Simulation summary

Compound; Space group; Case; expt.; Functional; Remark; Result
AgGa₂; P4/mmm, No. 123; -; -; PBE; -; average volume per atom 19 A^3/atom
GeSe₂ (germanium diselenide); -; atomically thin sheet, isotropic in-plane strain of +3.2%; -; PBEsol; -; min. optical phonon freq. at Γ (imag. as negative) 91.16 1/cm
WSe2; -; sheet, on the lattice of WS2; -; HSE06@PBE; -; theoretical lowest direct bandgap 2.735 eV
LaScBr₄Cl₂; Pm, No. 6; +0.75% axial strain in the [001] direction; -; SCAN; -; electron effective mass 1.97 mₑ
BiRuO3; R3c; -; -; CHGNet 0.3.0 (machine-learned potential); doubtful: it relaxed to a cell whose proportions differ from the given one's by over 8%; min. optical phonon freq. at Γ (imag. as negative) 66.11 1/cm
PtSe₂ (platinum diselenide); -; atomically thin sheet, in-plane uniaxial ε = +1%, ⊥ shortest lattice translation; -; HSE06@PBE; -; E_vac − E_CBM 4.2 eV
perovskite rubidium manganese trifluoride; -; +2% axial strain in the [110] direction; -; r²SCAN; -; largest on-site spin moment 4.550 μ_B
Zn₄TeSSe₂; P3m1, No. 156; under biaxial strain of +2% in the (0001) plane, other dimensions fixed; -; LDA; -; electron effective mass 0.10 mₑ
CaZn2PSb; Pmmm; -; -; LAK; doubtful; density of states within about 0.2 eV of the Fermi energy 0.166 states/eV per atom
cristobalite-type boron arsenate; I-4, No. 82; -; -; PBEsol; -; min. optical phonon freq. at Γ (imag. as negative) 203.3 1/cm
spinel cadmium indium sulfide; -; -; static permittivity = 17; PBEsol; doubtful; static k value 13
InGe₂SbS₅; -; atomically thin sheet, isotropic in-plane strain of +1.2%; -; GLLB-SC; -; theoretical lowest direct bandgap 1.382 eV
ordered W₀.₂₅Mo₀.₇₅Se₂; Pm, No. 6; -; -; r²SCAN+rVV10; -; density of states within about 0.4 eV of the Fermi energy 0.242 states/eV per atom
ordered W₀.₅Mo₀.₅N; P3m1, No. 156; -; -; MACE-MPA-0 (machine-learned potential); -; "elastic tensor component C44 41.06 GPa; ν (Hill average) 0.382; longitudinal sound velocity vl (polycrystalline) 5.019 km/s; transverse sound velocity vt of the polycrystalline aggregate 2.193 km/s; Debye temperature (elastic) 323.5 K"
HfZrSn2S8; C2/m; -; -; r²SCAN; -; "a-axis lattice constant 12.80 Å; cell parameter along the b axis 7.344 Å; c 7.340 Å; theoretical density 4.461 g/cm^3; mean distance to the closest neighbouring atom 2.552 Å; β (conventional cell) 124.5 °"
ordered MoSe₁.₅Te₀.₅; P3m1, No. 156; under biaxial strain of +1.5% in the (0001) plane, other dimensions fixed; -; LDA; -; "hole conductivity effective mass (directional harmonic mean) 1.045 mₑ; strain-induced change in total energy 5.888 meV/atom; direction-averaged in-plane stress σip (positive for tension) 3.154 GPa"
Rb₃TiF₇; P4/mbm, No. 127; -1% axial strain in the [100] direction; -; PET-OMAD-S (machine-learned potential); -; "strain-induced change in total energy 0.089 meV/atom; uniaxial stress (tension positive) -0.165 GPa"
wurtzite cadmium selenide; -; -; shear modulus = 15.3 GPa, Young's modulus = 42 GPa, C11 = 74 GPa (hexagonal, class 6mm), C12 = 45.2 GPa, C13 = 38.9 GPa, C33 = 83.55 GPa (hexagonal, single crystal, 298 K); PET-OMAD-S (machine-learned potential); -; "modulus of rigidity (Hill average) 14.21 GPa; E_VRH 39.02 GPa; elastic tensor component C11 70.71 GPa; elastic tensor component C12 44.68 GPa; elastic tensor component C13 37.22 GPa; elastic tensor component C33 82.03 GPa"
gamma-TiCu; P4/nmm, No. 129; under 6 GPa pressure; -; PET-OMAD-S (machine-learned potential); -; min. optical phonon freq. at Γ (imag. as negative) 189.7 1/cm
MoNb; P4/mmm, No. 123; in the MoNi lattice; -; PBE; -; min. optical phonon freq. at Γ (imag. as negative) 186.3 1/cm
TaWGe₄; Cmmm, No. 65; -; -; PBEsol; -; density of states within about 0.2 eV of the Fermi energy 0.280 states/eV per atom
Sn3S4Se2; P3m1; -; -; PBE+D3(BJ); -; average volume per atom 23 A^3/atom
MoPtS₄; P-6m2, No. 187; -; -; rev-vdW-DF2; -; density of states within about 0.2 eV of the Fermi energy 0.514 states/eV per atom
Mo₃CrN₄; P2/m, No. 10; -; -; PET-OMat-S (machine-learned potential); -; ΔEf -0.5 eV atom⁻¹